Simulation summary

SevenNet-l3i5 (machine-learned potential) run on NiPdSi2 (No. 11) finished: frequency of the lowest Γ-point optical mode (negative values denote imaginary frequencies) = 93.52 cm⁻¹
PBE run on Ag2NiSn (No. 6), biaxially strained by +3.6% in the (001) plane finished: lattice constant a = 5.766 angstrom, cell length b = 4.654 angstrom, length of lattice vector c = 5.444 angstrom, ρ_calc = 9.009 g/cm^3, average nearest-neighbor distance ⟨d_NN⟩ = 2.666 angstrom, minimum distance from Sn to its nearest neighbors = 2.565 angstrom
PBE run on Cu2Ag5In3 (No. 6), biaxially strained by +3% in the (001) plane finished: average volume per atom = 19.7 Å^3/atom
LAK run on ordered BaZr0.5Ti0.5O3 (No. 225) finished: formation energy from the elements = -3.56 eV per atom
PBEsol run on MnZrO3 (No. 148) (remark: doubtful) finished: CBM effective mass = 2.36 m_e
MS2 run on Mn2VSbTe5, atomically thin sheet finished: near-Fermi-level density of states (DOS, window half-width ≈ 0.2 eV) = 0.265 states/eV per atom, spin polarisation near the Fermi level = 45.18 %, highest spin magnetic moment among all atomic sites = 4.165 μ_B
PW91 run on B2 TiRu (No. 221), +2.4% uniaxial deformation along [110], cell otherwise fixed finished: frequency of the lowest Γ-point optical mode (negative values denote imaginary frequencies) = 193.1 cm⁻¹
PET-OMat-S (machine-learned potential) run on CSi5 (No. 119) finished: K_0 = 109 GPa
PBE run on ordered In0.25Ga0.75N (No. 6), under uniaxial strain of +2% in the [010] direction (remark: doubtful) finished: low-frequency dielectric constant = 13.3
MACE-MPA-0+D3(BJ) (machine-learned potential) run on Li2Mg2CO (R3m) finished: average volume per atom = 10.9 Å^3/atom
PBE run on Ca2ZrTiO6 (P4/mmm), at 9 GPa finished: average volume per atom = 12.4 Å^3/atom
GFN1-xTB (tight binding) run on Co3GeSi4 (No. 146) finished: elastic modulus C44 = 18.29 GPa, VRH Poisson's ratio = 0.429, speed of sound (longitudinal, polycrystalline) = 5.460 km s⁻¹, polycrystalline transverse sound velocity = 1.925 km s⁻¹, θ_D^el = 276.5 K
LDA run on ordered Sn0.3Si0.7 (No. 160), biaxially strained by -0.8% in the (0001) plane finished: average volume per atom = 23.0 Å^3/atom
LDA run on Li4Rh2HgSi (No. 160) finished: lattice constant a = 4.163 angstrom, length of lattice vector c = 20.84 angstrom, ρ_calc = 7.361 g/cm^3, average nearest-neighbor distance ⟨d_NN⟩ = 2.445 angstrom
r²SCAN run on FeCoNi2 (I-4m2) (remark: doubtful: it includes the strain energy of another functional's geometry) finished: formation energy from the elements = -0.05 eV per atom
PBE run on CaMg2N2 (P-3m1) finished: average volume per atom = 13.4 Å^3/atom
r²SCAN run on MgZn5O6 (No. 156), under uniaxial strain of -2% in the [1-100] direction finished: average volume per atom = 11.8 Å^3/atom
LDA run on ordered Sn0.375Si0.625 (No. 215) finished: frequency of the lowest Γ-point optical mode (negative values denote imaginary frequencies) = 66.59 cm⁻¹
SCAN run on tungsten telluride, atomically thin sheet, uniaxial strain ε_xx = +1.5%, x ∥ shortest lattice vector finished: CBM effective mass = 0.27 m_e
MACE-MPA-0 (machine-learned potential) run on CsLuTi2O6 (No. 123) finished: frequency of the lowest Γ-point optical mode (negative values denote imaginary frequencies) = -200.4 cm⁻¹
PBEsol run on Pb3GeSSe7, atomically thin sheet (remark: doubtful) finished: E_vac − E_F = 5.81 eV
LDA run on YI3 (C2/m) finished: average volume per atom = 39.4 Å^3/atom; vs experiment: YI3 (R-3): volume 42.23 Å³/atom (293 K, diffraction)
PBEsol run on corundum vanadium trioxide (No. 167), under uniaxial strain of -1.2% in the [0001] direction finished: magnetization M = 0.43 μB/atom
MACE-MPA-0 (machine-learned potential) run on Ba2BiNbO6 (Amm2) finished: frequency of the lowest Γ-point optical mode (negative values denote imaginary frequencies) = 20.52 cm⁻¹